We ran LDA on a sheet of SnBiSbS4 [R3m] (1 layer) (remark: doubtful) and found that its E$_{vac}$ − E$_{CBM}$ is 5.2 eV.

We ran HSE06@PBE on a (010) slab of hafnium silicate (HfSiO$_{4}$) [Cmmm, #65] (9.8 Å thick film) and found that its calculated energy band gap is 3.0 eV. When bulk HfSiO4 (amorphous) is measured, the band gap is 6.0 eV.

We ran WC on CdSe2O5 [C2/c] and found that its calculated E$_{g}$ (direct) is 3.138 eV.

We ran vdW-DF-C09 on the (001) surface of MnP-type NiSi [Pnma] (13.7 Å film) and found that its electronic density of states near the Fermi level (within about 0.2 eV) is 0.374 states/eV per atom.

We ran PBE+D3(BJ) on a sheet of 4Ha-niobium diselenide (number of layers: 3) and found that its electronic density of states near the Fermi level (within about 0.2 eV) is 0.860 states/eV per atom.

When substitutional Li on the Mg site ($\mathrm{Li_{Mg}}$) in dolomite-type CdMgC$_{2}$O$_{6}$ (site fraction 1/4) is calculated with PBEsol, the total spin magnetic moment of the cell is 0.999 Bohr magnetons and the largest atomic spin magnetic moment is 0.054 Bohr magnetons.

We ran PBEsol on a neutral As-on-Sb antisite defect ($\mathrm{As_{Sb}}$) (site 1 of 2) in ordered GaAs$_{0.25}$Sb$_{0.75}$ [Amm2, #38] (32-atom supercell, referenced to the pure elements) (remark: doubtful: it includes the strain energy of another functional's geometry) and found that its defect formation enthalpy ΔH$_{f}$ is -0.2 eV.

When ordered Sn$_{0.25}$Si$_{0.25}$Ge$_{0.5}$ [P-4m2, #115] is calculated with LDA, the bulk modulus K is 69 GPa.

When a neutral Si-on-C antisite defect ($\mathrm{Si_{C}}$) (next to 3 Si and 1 Ti) in TiSiC$_{2}$ [P6$_{3}$mc, #186] (32-atom host supercell) is calculated with LDA, the calculated occupied-unoccupied gap is 0.033 eV.

When cobalt (Co) [Fm-3m, #225] is calculated with PBE, the electronic density of states near the Fermi level (within about 0.4 eV) is 1.141 states/eV per atom, the spin polarization around the Fermi energy is -69.28 %, the largest atomic spin magnetic moment is 1.660 Bohr magnetons, the free-carrier plasma energy averaged over all directions is 7.458 eV and the ρ$_{0λ}$ averaged over transport directions is 4.564 10⁻¹⁶ Ω m². When Co (P63/mmc) is measured, the plasma energy is 3.97 eV (Drude fit by eye to infrared optical constants) and the product of resistivity and mean free path is 12.2 10⁻¹⁶ Ω m² (film, by Fuchs' model, Fuchs-Sondheimer fit of resistivity against thickness). When Co (cubic close-packed (fcc), nanocrystalline, Fm-3m) is measured, the ordered moment is 1.8 μB (film, 21.6 nm, for Co, 300 K, SQUID magnetometry).

When the (110) surface of MgCd [Pmma] (4.1 Å film) is calculated with PBE, the surface formation energy is 0.7 J m-2.

We ran PBE on a (110) slab of zincblende gallium bismuthide (11.4 Å thick film) and found that its vacuum work function is 4.1 eV.

When a (11-20) slab of Ge$_{3}$C [P3m1, #156] (5.3 Å thick film) is calculated with LDA, the surface formation energy is 0.8 J m-2.

We ran PBE on the (110) surface of fluorite-type SrCl2 [Fm-3m] (17.1 Å film) and found that its E$_{vac}$ − E$_{CBM}$ is 1.1 eV.

We ran PBE on substitutional Ga on the Sn site ($\mathrm{Ga_{Sn}}$) in ordered Sn$_{0.125}$Si$_{0.875}$ [R3, #146] (site fraction 1/4) and found that its substitutional energy is -0.3 eV.

We ran WC on the (010) surface of TiNbO4 [Cmmm] (3.4 Å film) and found that its electronic density of states near the Fermi level (within about 0.2 eV) is 0.581 states/eV per atom.

When a (010) slab of SnGe$_{2}$Te$_{3}$ [Cm, #8] (4.3 Å thick film) is calculated with PBE, the mean NN distance is 2.874 Å, the distance between the top and bottom atomic planes of the slab is 2.425 Å and the shortest interatomic distance is 2.835 Å.

When a (11-20) slab of alpha-germanium telluride (8.3 Å thick film) is calculated with RPBE (remark: doubtful: it includes the strain energy of another functional's geometry), the surface formation energy is 0.1 J m-2.

When the (11-20) surface of Pb5S3Te2 [R-3m] (4.3 Å film) is calculated with PBEsol, the calculated E$_{g}$ (direct) is 1.421 eV.

We ran PBEsol on a (100) slab of AgSi$_{4}$ [Fmmm, #69] (4.9 Å thick film) and found that its surface formation energy is 0.4 J m-2.

We ran PBEsol on a (11-20) slab of InBPAs [P3m1, #156] (3.7 Å thick film) and found that its E$_{vac}$ − E$_{CBM}$ is 4.4 eV.

We ran revPBE on AlTi$_{4}$CN$_{2}$ [P3m1, #156] (remark: doubtful: it includes the strain energy of another functional's geometry) and found that its heat of formation is -1.1 eV/atom.

When Sb substituting for Te (next to 3 In) in InGa3Te2Se2 [P3m1] (1 in 8) is calculated with PBE+D3(BJ) (remark: doubtful), the unit cell dimension c is 16.51 Å and the ⟨d⟩ from the doped site to its 3 NNs is 2.830 Å.

We ran PET-OMAD-S (machine-learned potential) on the (11-20) surface of HfNb2 [P-3m1] (9.4 Å film) and found that its surface formation energy is 1.8 J m-2.

When Li2Ge2O5 [Ccc2] is calculated with AM05 (remark: doubtful: it includes the strain energy of another functional's geometry), the heat of formation is -1.8 eV/atom.

When a sheet of FeNb$_{4}$Se$_{8}$ [C2/m, #12] (1 ML) is calculated with PBE (remark: doubtful: it includes the strain energy of another functional's geometry), the heat of formation is -0.8 eV/atom.

When a (110) slab of rocksalt sodium bromide [Fm-3m, #225] (12.6 Å thick film) is calculated with PBEsol, the E$_{vac}$ − E$_{CBM}$ is 2.3 eV. Experimentally, NaBr (Fm-3m) has an electron affinity of 0.4 eV (experimental parameter quoted from the review by Poole et al.).

We ran r²SCAN on a neutral Te vacancy ($\mathrm{V_{Te}}$) in ordered CdTe$_{0.75}$Se$_{0.25}$ [R3m, #160] (referenced to the elemental phases, 32 atoms per supercell, biaxial ε$_{∥}$ = -3% in (111)) (remark: doubtful: it includes the strain energy of another functional's geometry) and found that its defect formation enthalpy ΔH$_{f}$ is 1.3 eV.

We ran PBEsol on CuInSTe [R3m] (remark: without LO-TO splitting) and found that its highest Γ-point phonon frequency is 269 cm^-1.

We ran PBEsol on ordered ZrGe$_{0.75}$Sn$_{0.25}$ [P3m1, #156] ((0001) biaxial strain ε$_{∥}$ = +2.4%, ordered-cell indexing) and found that its a-axis length is 3.654 Å and its unit cell dimension c is 15.15 Å.

When CuCdGe [Ima2, #46] is calculated with PET-MAD-S 1.6 (machine-learned potential), the bulk modulus K is 89 GPa.

We ran r²SCAN on the (110) surface of TiWAgCu2 [I4mm] (3.8 Å film) and found that its mean NN distance is 2.539 Å, its distance between the top and bottom atomic planes of the slab is 2.172 Å and its shortest interatomic distance is 2.473 Å.